DFT results

Compound, Symmetry, System, observed, Theory, Remark, V/N [A^3/atom]
TiTaN2, P-6, -, -, GGA-PBE, -, 11.1
SnGeSi2O8, Immm, +2% uniaxial strain along [100], -, GGA-PBEsol, -, 9.4
Al2GaScO6, R3, +3.6% biaxial strain in the (10-10) plane, -, CHGNet 0.3.0 (machine-learned potential), -, 10.3
ordered Cs0.5K0.5Br, P-3m1, +0.75% biaxial strain in the (0001) plane, -, GGA-PBEsol, -, 41.0
In6P5As, C222, -2.4% biaxial strain in the (001) plane, -, GGA-PBE, -, 26.3
BiMg, P-6m2, +1% biaxial strain in the (0001) plane, -, GGA-PBEsol, -, 27.0
GaSb3Se2Te4, Pm, -, -, PBE+D3(BJ), -, 28.3
ordered W0.5Mo0.5N, P63/mmc, +1.6% biaxial strain in the (0001) plane, -, GGA-PBEsol, -, 10.1
InGaAl2Sb4, P1, Cm order with 54% unlike pairs, -, PET-OMat-S (machine-learned potential), -, 31.7
Zr3Si5C4Ge4, Pm, -, -, GGA-PBEsol, -, 14.9
Li6GeWS8, P-42m, -, -, GGA-PBE, -, 27.5
CoHfGe2Si2, R3m, -2% biaxial strain in the (11-20) plane, -, PET-MAD-S 1.6 (machine-learned potential), -, 15.7
Al4CuRh, Cmmm, at 10 GPa, -, SevenNet-0 (machine-learned potential), -, 15.2
Cr2Ag6O8BrCl, P4mm, -, -, DFT-LDA, -, 14.8
SnC, P63mc, -, -, GGA-PBEsol, -, 15.9
Zn5S2Se2Te, I-4m2, -, -, GGA-PBEsol, -, 22.1
Hf3Pt, P63/mmc, -, -, GGA-PBEsol, -, 19.1
GeSi3C3Sn, Cm, +1.5% biaxial strain in the (001) plane, -, r²SCAN, -, 14.4
CoSe, P63/mmc, -, volume 15.12 Å³/atom (diffraction), GGA-PBEsol, -, 14.0
WReO6, P4/mmm, -, -, GGA-PBE, -, 13.7
monoclinic MnLi2O3, -, -, volume 8.24 Å³/atom (diffraction), DFT-LDA, -, 7.8
AuAsP2Se7, C2, -, -, GGA-PBE, doubtful: it relaxed to a cell whose proportions differ from the given one's by over 8%, 31.1
SnSi3O8, C2/m, +2% uniaxial strain along [010], -, rigid-ion Morse (force field), -, 9.2
TlAgSe2, I-4m2, -, TlAgSe2 (P-31m): volume 28.01 Å³/atom (diffraction), SevenNet-l3i5 (machine-learned potential), doubtful: it relaxed to a cell whose proportions differ from the given one's by over 8%, 25.9
SnGe, C2/m, +1.5% biaxial strain in the (001) plane, -, optB86b-vdW, -, 24.0
YCl3, Pm-3m, -, YCl3 (C2/m): volume 31.05 Å³/atom (diffraction), GGA-PBE, -, 36.7
ScGaAlN3, P3m1, -, -, DFT-LDA, -, 9.4
ordered Sn0.5Ge0.5Te, R-3m, +3.6% biaxial strain in the (0001) plane, -, DFT-LDA, -, 29.3
ZnCaC2O6, R-3, -, -, MACE-MPA-0 (machine-learned potential), -, 11.2
Zr3Si3N8, R-3m, -, -, GGA-PBEsol, -, 10.8
RuZnP2, R3m, +2.4% biaxial strain in the (0001) plane, -, GGA-PBEsol, -, 18.8
AlGaSc2N4, P3m1, at 3 GPa, -, PET-OMat-S (machine-learned potential), -, 12.7